Calculated properties

Q: What does DFT-PBEsol give for the (100) surface of Cs2Rb2OAt2 (I4/mmm) (11.3 Å film)?
A: The computed band gap is 1.0 eV.

Q: What does hybrid DFT (HSE06) give for a neutral Br vacancy in a sheet of ZrSHBr (48-atom cell) (remark: doubtful)?
A: The computed largest E_g near the Fermi energy is 1.130 eV.

Task: estimate the DFT (r2SCAN) result for In substituting for Zn (next to 2 Cu and 10 Zn) in CuZn8 (I4/mmm) (1 in 24).
Answer: substitution energy 0.7 eV

Q: What does hybrid DFT (HSE06) give for Cs₃Ag₃P₂ (R3̄m, rhombohedral)?
A: The formation energy is -0.4 eV per atom.

Q: What does HSEsol give for the (101) surface of BaMn2Bi2 (I4/mmm) (4.3 Å film) (remark: not the ground state; doubtful)?
A: The E_vac − E_F is 3.6 eV.

Task: estimate the hybrid DFT (HSE06) result for the (11-20) surface of Mg3TiRh4 (R-3m) (6.5 Å film).
Answer: computed band gap 0.0 eV

Task: estimate the hybrid DFT (HSE06) result for the neutral V_O defect (site 2 of 4) in MgZn₇O₈ (C2, monoclinic) (32 atoms/cell).
Answer: computed largest E_g near the Fermi energy 2.793 eV and computed electronic gap between occupied and empty levels 2.793 eV

Task: estimate the PET-OMat-S (machine-learned potential) result for the neutral V_Sb defect (site 2 of 2) in Ca₈Sb₅Te (I4̄, tetragonal) (28-atom host supercell, chemical potentials taken from the elemental phases).
Answer: defect formation energy 1.8 eV

Task: estimate the DFT-PBEsol result for Mg₂ZrRh (P4mm, tetragonal).
Answer: average DOS within approximately ±0.4 eV of the Fermi level 0.702 states/eV per atom

Q: What does hybrid DFT (HSE06) give for a sheet of ScSbSe3 (R3m) (1 layer) (remark: doubtful)?
A: The EA is 4.9 eV.

Q: What does r2SCAN+D3(BJ) give for the neutral V_O defect (site 1 of 4) in ZnSnGe₂O₇ (C2, monoclinic) (33-atom host supercell, chemical potentials taken from the elemental phases)?
A: The defect formation energy is 3.3 eV.

Q: What does optPBE-vdW give for the (010) surface of Sc3Rh (Pnma) (12.6 Å film)?
A: The E_vac − E_F is 3.1 eV.

Q: What does DFT (r2SCAN) give for SrS₃ (P4̄2₁m, tetragonal)?
A: The formation energy is -1.2 eV per atom.

Task: estimate the WC result for the Ru_Nb defect in hexagonal NbB₂ (25% Ru-doped).
Answer: average DOS within approximately ±0.4 eV of the Fermi level 0.326 states/eV per atom

Task: estimate the hybrid DFT (HSE06) result for a neutral Mg-on-Zr antisite (site 2 of 2) in MgZr3 (Pmmn) (32-atom cell).
Answer: average DOS within approximately ±0.4 eV of the Fermi level 0.790 states/eV per atom

Q: What does PET-OMat-S (machine-learned potential) give for SrPd2Au4 (I4/mmm)?
A: The K_0 is 102 GPa.

Q: What does HSE03 give for the (110) surface of Fe4PdNi5 (Pmmm) (4.1 Å film)?
A: The computed band gap is 0.0 eV.

Experiment gives Al2O3 (R-3c) a volume of 8.48 Å³/atom (diffraction).
Task: estimate the DFT-PBEsol result for Al₂O₃ (P6₃/mmc, hexagonal).
Answer: mean atomic volume 9 A^3/atom

Task: estimate the BEEF-vdW result for the (110) surface of Cr2Ta2C3 (C2/m) (8.6 Å film).
Answer: E_vac − E_F 3.6 eV

Q: What does DFT-PBEsol give for the neutral V_Zn defect (next to 5 Cu and 3 Ni) in NiCu₂Zn₃ (P3̄m1, trigonal) (36 atoms/cell)?
A: The average DOS within approximately ±0.4 eV of the Fermi level is 0.372 states/eV per atom.

Task: estimate the DFT (r2SCAN) result for Sr₂MgSn (110) (Fm3̄m, cubic) (film thickness 11.3 Å).
Answer: E_vac − E_F 2.9 eV

Q: What does DFT-PBEsol give for the (100) surface of AgPSe (Pnma) (6.1 Å film)?
A: The γ_surf is 0.2 J/m2.

In the lab, undoped LiNbO3 (R3c) shows a band gap of 4.0 eV (approximate value).
Q: What does SCAN+rVV10 give for the Zn_Li defect in ferroelectric LiNbO₃ (R3c, rhombohedral) (substituted fraction x = 1/8)?
A: The computed largest E_g near the Fermi energy is 3.473 eV and the computed electronic gap between occupied and empty levels is 0.000 eV.

Task: estimate the r2SCAN+SOC result for I substituting for Se in Cu2HgGeS3Se (Cm) (1 in 4) (remark: doubtful: it includes the strain energy of another functional's geometry).
Answer: substitution energy 1.2 eV

Task: estimate the optB88-vdW result for Hf₂Nb₃C₅ (C2/m, monoclinic).
Answer: average DOS within approximately ±0.4 eV of the Fermi level 0.298 states/eV per atom

Task: estimate the PET-OMAD-S (machine-learned potential) result for Sr₄YTe₅ (I4/m, tetragonal).
Answer: K_0 38 GPa

Q: What does TM give for the Ir_Pt defect in Mg₂Sc₃Pt₃ (P6₃/mcm, hexagonal) (substituted fraction x = 1/12) (remark: doubtful: it includes the strain energy of another functional's geometry)?
A: The substitution energy is 0.8 eV.

Task: estimate the DFT (r2SCAN) result for RbLiZnO2 (I-4m2).
Answer: mean atomic volume 14 A^3/atom

Q: What does EAM (force field) give for TiW₆ (R3̄, rhombohedral)?
A: The K_0 is 261 GPa.

When YMn2Si2 (I4/mmm) is measured, the ordered moment is 2.4 μB (for Mn, 80 K, neutron powder diffraction).
Task: estimate the DFT (r2SCAN) result for YMn₂Si₂ (I4/mmm, tetragonal).
Answer: average DOS within approximately ±0.4 eV of the Fermi level 0.483 states/eV per atom, electron spin polarization in an energy window around E_F -26.91 % and maximum spin magnetic moment on a single atom 2.213 μ_B

Task: estimate the DFT (r2SCAN) result for TlNiO₃ (001) (Pnma, orthorhombic) (film thickness 5.2 Å).
Answer: magnetic moment per atom 0.2 μB per atom

Q: What does HSE12 give for the (100) surface of Cs2IrCl4Br2 (I4/mmm) (14.8 Å film)?
A: The maximum spin magnetic moment on a single atom is 0.702 μ_B.